When wurtzite GaAs (P63mc) is calculated with HSE06, the computed minimum direct energy gap is 0.934 eV. Measurements on GaAs (sphalerite, F-43m) find a band gap of 1.42 eV (298 K).

We ran r2SCAN on Mg2SnSe3 (P-3m1) and found that its computed minimum direct energy gap is 1.346 eV.

We ran LDA on LiSbSe2 (Cm) (+3% biaxial strain in the (001) plane) (remark: doubtful: the gap is so narrow that the bands may be crossed or inverted) and found that its computed minimum direct energy gap is 0.150 eV.

We ran PBE0 on rhombohedral ScYO3 (R3c) and found that its computed minimum direct energy gap is 6.981 eV.

When hexagonal ordered GaTe0.5Se0.5 (P-6m2) (+1.6% uniaxial strain along [1-100], other dimensions held) is calculated with PBEsol+D3(BJ) (remark: doubtful: the gap is so narrow that the bands may be crossed or inverted), the computed minimum direct energy gap is 0.084 eV. When GaTe0.5Se0.5 (alloy, monoclinic, C2/m) is measured, the band gap is 1.8 eV (nanostructure, photoluminescence).

We ran PBE on orthorhombic LiC (Immm) (-2% biaxial strain in the (001) plane) and found that its computed minimum direct energy gap is 3.407 eV.

We ran GW (G₀W₀@PBE) on Ge3Si (C2/m) (+0.8% biaxial strain in the (100) plane) and found that its computed minimum direct energy gap is 0.938 eV.

We ran HSE06@PBE on orthorhombic SiSe2 (+0.5% biaxial strain in the (100) plane) and found that its computed minimum direct energy gap is 2.895 eV.

When HgMgSeTe (R3m) (+6.75% shear strain between [11-20] and [0001]) is calculated with GW (G₀W₀@PBE), the computed minimum direct energy gap is 0.818 eV.

We ran r²SCANh on trigonal ScCuS2 (P3m1) (at 6 GPa) and found that its computed minimum direct energy gap is 2.477 eV. When ScCuS2 (P3m1) at ambient pressure is measured, the smallest direct gap is 2.3 eV (optical absorption).

We ran LDA on monoclinic AuBiP2O7 (C2) and found that its computed minimum direct energy gap is 3.177 eV.

When CaGa2P2 (P63/mmc) (at 3 GPa) is calculated with r2SCAN, the computed minimum direct energy gap is 1.512 eV.

When hexagonal ordered W0.5Mo0.5SeTe (P-6m2) (-0.5% biaxial strain in the (0001) plane) is calculated with PBE, the computed minimum direct energy gap is 0.432 eV.

We ran PBE on lanarkite (Pb2SO5) (-1% uniaxial strain along [010]) and found that its computed minimum direct energy gap is 3.256 eV.

When trigonal ordered In0.5Al0.5N (P3m1) (-0.8% biaxial strain in the (0001) plane) is calculated with WC, the computed minimum direct energy gap is 0.981 eV. Measurements on In0.5Al0.5N (alloy, wurtzite, P63mc) find an optical gap of 2.56 eV (film, sputtered on sapphire, degenerate n-type 10^20-10^21 cm-3, Burstein-Moss shifted).

When monoclinic ordered Mg0.5Zn0.5Se (Cm) (+2.4% uniaxial strain along [001], other dimensions held) is calculated with PBEsol, the computed minimum direct energy gap is 1.640 eV.

We ran HSE06+D3(BJ)-ATM on monoclinic SnSi2O6 (C2) and found that its computed minimum direct energy gap is 5.455 eV.

We ran PBE0@PBE on an isolated sheet of MoTe2 and found that its computed minimum direct energy gap is 2.442 eV.

When trigonal GaAl2N3 (P3m1) (P3m1 order with 17% unlike pairs) is calculated with HSE06, the computed minimum direct energy gap is 4.459 eV. When GaAl2N3 (alloy, P63mc) is measured, the band gap is 4.87 eV (film, optical transmittance and reflectance).

When tetragonal Ba2SnZrO6 (P4/mmm) is calculated with r2SCAN, the computed minimum direct energy gap is 3.317 eV. In the lab, BaZr0.5Sn0.5O3 (alloy, Pm-3m) shows a band gap of 4.2 eV (UV-vis diffuse reflectance at room temperature).

We ran PBEsol on Sc3GaN4 (R-3m) (on the lattice of Sc3InN4) and found that its computed minimum direct energy gap is 1.531 eV.

We ran PBEsol on monoclinic ordered Sc0.5In0.5N (C2/m) (+4.5% biaxial strain in the (001) plane) and found that its computed minimum direct energy gap is 0.890 eV.

When SiGe (P3m1) is calculated with HSE06@PBE, the computed minimum direct energy gap is 1.459 eV.

When orthorhombic Ca3AsSb (Pmm2) (+2% biaxial strain in the (001) plane) is calculated with vdW-DF-cx, the computed minimum direct energy gap is 0.808 eV.

When Pb3F5I (Cmc21) (+2.4% shear strain between [010] and [100]) is calculated with HSE06@PBE, the computed minimum direct energy gap is 4.339 eV.

When monoclinic ordered BeZnS0.5Te1.5 (Cm) (+3% biaxial strain in the (001) plane, other dimensions held) is calculated with HSE06@PBE, the computed minimum direct energy gap is 1.998 eV.

We ran AM05 on cubic BaZrO3 (Pm-3m) (+4.5% biaxial strain in the (001) plane) and found that its computed minimum direct energy gap is 3.026 eV. As measured, unstrained BaZrO3 (cubic perovskite, Pm-3m) has a smallest direct gap of 4.89 eV (UV-visible transmittance).

We ran SCAN on α-quartz SiO2 (P3221) and found that its computed minimum direct energy gap is 6.854 eV. In the lab, SiO2 (P42/mnm) shows an optical gap of 8.75 eV (single crystal, 290 K, optical absorption threshold).

We ran r2SCAN on tetragonal PbCaHf2O6 (P4/mmm) and found that its computed minimum direct energy gap is 3.971 eV.

When HfZr2TiO8 (I-42m) is calculated with HSE06, the computed minimum direct energy gap is 5.179 eV.

When tetragonal BiYO2Te (I4mm) (+2.4% uniaxial strain along [100]) is calculated with GLLB-SC, the computed minimum direct energy gap is 2.228 eV.

We ran HSE06@PBE on trigonal Cs3BiSbBr9 (P3m1) (+2.4% uniaxial strain along [1-100]) and found that its computed minimum direct energy gap is 2.969 eV.